Calculated properties

compound, space group, case, functional, remark, result, expt.
Pt₂SSeTe₂, "Pm, #6", -, rev-vdW-DF2, -, electronic density of states near the Fermi level (within about 0.2 eV) 0.323 states/eV per atom, -
CsGeI3, R3m, +0.5% biaxial strain in the (11-20) plane, DFT-PBEsol, -, electron effective mass m* 0.22 m_e, -
ordered CsI₀.₇₅Br₀.₂₅, "Im-3m, #229", -, DFT-PBE, -, cell parameter a 9.222 Å; ρ 4.202 g cm⁻³; nearest-neighbor distance averaged over all atoms 3.993 Å; shortest Br–neighbor distance in the first coordination shell 3.993 Å; first-shell Br bond distance (max.) 3.993 Å, -
WRu₃, "R-3m, #166", -, DFT-PBEsol, -, cell volume per atom 14.2 Å³ per atom, -
tungsten mononitride, "P6₃mc, #186", -, DFT-PBEsol, -, cell volume per atom 10.0 Å³ per atom, WN (P-6m2): volume = 10.23 Å³/atom (diffraction)
NaLaZn2Cd2P4, Pm, "+3% uniaxial strain along [010], other dimensions held", DFT-PBEsol, -, nearest-neighbor distance averaged over all atoms 2.599 Å; shortest Cd–neighbor distance in the first coordination shell 2.550 Å; first-shell Cd bond distance (max.) 2.640 Å, -
Co₃PtSi₄, "R3, #146", -, DFT-r2SCAN, doubtful: it includes the strain energy of another functional's geometry, formation energy from the elements -0.41 eV per atom, -
Au₃Cu₅O₄, "C2, #5", -, PBEsol+D3(BJ), doubtful: it includes the strain energy of another functional's geometry, formation energy from the elements -0.06 eV per atom, -
Na4ZrCO6, C2, +1.5% biaxial strain in the (010) plane, PET-OMat-S (machine-learned potential), -, cell volume per atom 14.9 Å³ per atom, -
ZnPb₃O₄, "P4mm, #99", "+1% [100] uniaxial strain, lateral dimensions fixed", revPBE+D3(BJ), -, electron effective mass m* 0.38 m_e, -
MgGa₂SiO₆, "P-6m2, #187", -, DFT-PBE, -, ρ 4.575 g cm⁻³; nearest-neighbor distance averaged over all atoms 1.837 Å; cell parameter a 3.190 Å; mean distance between the gallium site and the 3 closest atoms 1.949 Å, -
InCu₇O₄, "P2/m, #10", -3% strain applied along the [001] axis, DFT-PBE, -, cell parameter a 4.503 Å; cell parameter along the b axis 6.000 Å; unit cell dimension c 6.629 Å; ρ 5.858 g cm⁻³; nearest-neighbor distance averaged over all atoms 1.915 Å; shortest In–neighbor distance in the first coordination shell 2.462 Å, -
Y₆AlN₇, "C2/m, #12", -, HSE06+D3(BJ)-ATM, -, calculated band-gap energy 1.34 eV, -
InAlSb2, Cm, -, PBEsol+SOC, -, calculated band-gap energy 0.00 eV, -
TaVS₅, "Pmm2, #25", -, DFT-PBE, doubtful, harmonic mean of the directional hole effective masses 2.189 m_e, -
Sn₃PtSe₈, "C2/m, #12", (001) in-plane biaxial strain of -1%, DFT (LDA), -, calculated Eg (direct) 0.660 eV, -
InCuGa2O4, P-6m2, -, PBE+U, -, cell volume per atom 12.5 Å³ per atom, -
MgCdZn₂S₄, "P3m1, #156", -, DFT-PBE, -, formation energy from the elements -0.89 eV per atom, -
HfZrTi₂O₈, "Cmm2, #35", -, MS2, -, harmonic mean of the directional hole effective masses 2.262 m_e, -
Al₃N₂As, "P3m1, #156", -, SevenNet-0 (machine-learned potential), -, formation energy from the elements -0.83 eV per atom, -
ordered GeS₀.₅Te₀.₅, "R-3m, #166", -, DFT (LDA), -, cell volume per atom 21.8 Å³ per atom, -
NbRuRhCo, Pmmm, -, PET-OMat-S (machine-learned potential), -, bulk elastic modulus 233 GPa, -
Sc2Sb2SeS3Te2, -, sheet, DFT-PBEsol, -, calculated band-gap energy 1.43 eV, -
sodium hydride, "Fm-3m, #225", (001) in-plane biaxial strain of +0.5%, DFT-PBEsol, -, ρ 1.435 g cm⁻³; nearest-neighbor distance averaged over all atoms 2.391 Å; shortest H–neighbor distance in the first coordination shell 2.391 Å; first-shell H bond distance (max.) 2.409 Å; relative change in the (001) interplanar spacing -0.261 %, "unstrained NaH (rock-salt, Fm-3m): density = 1.4 g/cm³"
Fe₂Co₃Ag₃, "P4mm, #99", -, EAM (force field), -, cell volume per atom 13.7 Å³ per atom, -
In₃AlP₃As, "Aem2, #39", -0.5% strain applied along the [010] axis, DFT-PBEsol, -, cell volume per atom 24.5 Å³ per atom, -
Ba2Mn2As2O, P63/mmc, -, PET-OMat-S (machine-learned potential), not the ground state, Hill shear modulus 24.01 GPa; aggregate Young's modulus Y (VRH) 62.02 GPa; C11 82.51 GPa; C12 49.39 GPa; C13 28.32 GPa; C33 74.14 GPa, -
VZn3, Pm-3m, -4.5% biaxial strain in the (001) plane, SevenNet-0 (machine-learned potential), without LO-TO splitting, highest optical phonon frequency at Γ 237 1/cm, -
CuGaS2, P63/mmc, -, DFT-PBEsol, -, cell volume per atom 19.0 Å³ per atom, CuGaS2 (I-42d): volume = 18.72 Å³/atom (diffraction)
Sn₂GeSeTe₂, "P-3m1, #164", -, BLYP, doubtful, harmonic mean of the directional hole effective masses 0.085 m_e, -
AlInN2, R-3m, +1.5% uniaxial strain along [0001], GW (G0W0@PBEsol), -, calculated Eg (direct) 3.377 eV, "Al0.5In0.5N (alloy, wurtzite, P63mc): optical gap = 2.56 eV (film, sputtered on sapphire, degenerate n-type 10^20-10^21 cm-3, Burstein-Moss shifted)"
Ti, P6/mmm, +1.6% biaxial strain in the (11-20) plane, GFN1-xTB (tight binding), -, strain-induced change in total energy 7.005 meV per atom; average of the two in-plane principal stresses (tension taken as positive) 3.295 GPa, -